{"compound": "LaYCu2O2Te2", "space_group": "P4mm", "method": "DFT (r2SCAN)", "calculated smallest direct gap [eV]": 1.637}
{"compound": "Si3GeTe4I4", "space_group": "P1", "method": "sX-LDA", "calculated smallest direct gap [eV]": 1.048}
{"compound": "CsK2F3", "space_group": "P-3m1", "method": "DFT (r2SCAN)", "calculated smallest direct gap [eV]": 6.646}
{"compound": "body-centered tetragonal zinc monoxide", "system": "under uniaxial strain of +2.4% in the [001] direction, other dimensions fixed", "method": "GW (G0W0 from PBEsol)", "calculated smallest direct gap [eV]": 2.162, "experimental value": "unstrained ZnO (wurtzite, P63mc): band gap = 3.2 eV"}
{"compound": "Cd6PbTe7", "space_group": "R3m", "method": "DFT (PBEsol)", "calculated smallest direct gap [eV]": 0.766}
{"compound": "Cu3Sc3SiSe8", "space_group": "P-4", "method": "evGW@r2SCAN", "calculated smallest direct gap [eV]": 2.729}
{"compound": "LiHgBiF6", "space_group": "P3", "system": "+0.5% uniaxial strain along [0001]", "method": "DFT (r2SCAN)", "calculated smallest direct gap [eV]": 4.355}
{"compound": "In2Ga2AsP3", "space_group": "R3m", "system": "P = 2 GPa", "method": "WC", "remark": "doubtful: the gap is so narrow that the bands may be crossed or inverted", "calculated smallest direct gap [eV]": 0.068}
{"compound": "Ga5As4Sb", "space_group": "Imm2", "method": "hybrid DFT (HSE06)", "calculated smallest direct gap [eV]": 0.955}
{"compound": "w-boron nitride", "space_group": "P6_3mc", "method": "QSGW", "calculated smallest direct gap [eV]": 10.94, "experimental value": "BN (hexagonal (layered), P63/mmc): smallest direct gap = 6.42 eV (film, 300 K, photocurrent excitation spectroscopy)"}
{"compound": "Cs2TaNbO6", "space_group": "Imm2", "method": "hybrid DFT (HSE06)", "calculated smallest direct gap [eV]": 5.631, "directional harmonic mean hole mass ⟨1/m_h*⟩⁻¹ [m0]": 3.439}
{"compound": "silver aluminium diselenide", "space_group": "P-4m2", "system": "-0.75% (001) biaxial strain", "method": "RS-DDH", "calculated smallest direct gap [eV]": 1.818, "experimental value": "unstrained AgAlSe2 (I-42d): band gap = 2.7 eV (powder, diffuse reflectance)"}